{"compound": "NbMnRuIr", "space_group": "F-43m", "system": "neutral iridium antisite on the ruthenium site (Ir_Ru), 32-atom cell", "method": "r2SCAN", "DOS near E_F (about ±0.4 eV) [states/eV per atom]": 0.307, "spin polarization near the Fermi level [%]": 19.59, "net spin magnetisation per cell [Bohr magnetons]": 39.19, "max. atomic spin moment m_s [Bohr magnetons]": 4.037}
{"compound": "Sr2Pd4ZnP3", "space_group": "C222", "system": "lithium-for-palladium substitution (Li_Pd) (site 1 of 3), 1 in 12", "method": "rev-vdW-DF2", "remark": "doubtful: it includes the strain energy of another functional's geometry", "substitutional energy [eV]": -0.29}
{"compound": "SnPt2S2Se4", "space_group": "C2/m", "system": "neutral tin antisite on the platinum site (Sn_Pt), 27-atom cell, from the pure elements", "method": "rVV10", "defect formation enthalpy ΔH_f [eV]": 0.18}
{"compound": "Hf2FeCu", "space_group": "P4/mmm", "method": "PET-OMat-S (machine-learned potential)", "elastic modulus C44 [GPa]": 47.71, "Poisson's ratio (Hill)": 0.347, "longitudinal wave velocity of the polycrystalline aggregate [km s⁻¹]": 4.010, "polycrystalline transverse sound velocity [km s⁻¹]": 1.941, "θ_D from elastic constants [K]": 256.7}
{"compound": "Mg2NiSi", "space_group": "P63/mmc", "method": "HISS", "DOS near E_F (about ±0.2 eV) [states/eV per atom]": 0.268}
{"compound": "TiMo2VS8", "space_group": "P3m1", "system": "scandium-for-molybdenum substitution (Sc_Mo) (site 1 of 2), 1 in 6", "method": "r2SCAN+D3(BJ)", "substitutional energy [eV]": -0.17}
{"compound": "CaAuBi2", "space_group": "I4/mmm", "system": "(100) slab, 9.4 Å film", "method": "HSE06", "remark": "doubtful: it includes the strain energy of another functional's geometry", "γ_surf [J m⁻²]": 0.48}
{"compound": "Y4CoAg", "space_group": "C2/c", "method": "PBEsol", "minimum interatomic distance [Å]": 2.626}
{"compound": "InGa3Al3Sb7", "space_group": "P1", "system": "neutral antimony monovacancy (V_Sb) (site 5 of 7), 28-atom cell", "method": "r2SCAN+D4", "theoretical ε(lowest unoccupied) − ε(highest occupied) [eV]": 0.000}
{"compound": "LiTaO3 (lithium tantalate)", "space_group": "Cmcm", "system": "(010) slab, 3.8 Å film", "experimental value": "bulk LiTaO3 (R3c): band gap 4.64 eV (optical absorption edge)", "method": "PBEsol", "theoretical band-gap energy [eV]": 0.00}
{"compound": "GaP (gallium(III) phosphide)", "space_group": "P4_2/mnm", "system": "(001) slab, 5.8 Å film", "experimental value": "GaP (F-43m): ionisation energy 5.86 eV", "method": "SCAN+rVV10", "ionization potential [eV]": 5.51}
{"compound": "NbSiSe", "space_group": "P4/nmm", "system": "two-dimensional structure, 3 layers", "method": "HSE06+D3(BJ)", "remark": "doubtful", "electron work function [eV]": 4.59}
{"compound": "CaGeTe2", "space_group": "R-3m", "system": "P substituting for Te, 1 in 14", "method": "HSE06", "remark": "doubtful: it includes the strain energy of another functional's geometry", "substitutional energy [eV]": 1.63}
{"compound": "CsLiTeBr5Cl", "space_group": "P1", "method": "HSE06", "E_f [eV/atom]": -1.11}
{"compound": "chalcopyrite-type zinc tin antimonide", "method": "r2SCAN", "theoretical ε(lowest unoccupied) − ε(highest occupied) [eV]": 0.165}
{"compound": "ordered In0.25Al0.75As", "space_group": "P3m1", "system": "(11-20) slab, 10.2 Å film", "method": "N12-SX", "electron affinity (EA) [eV]": 3.51}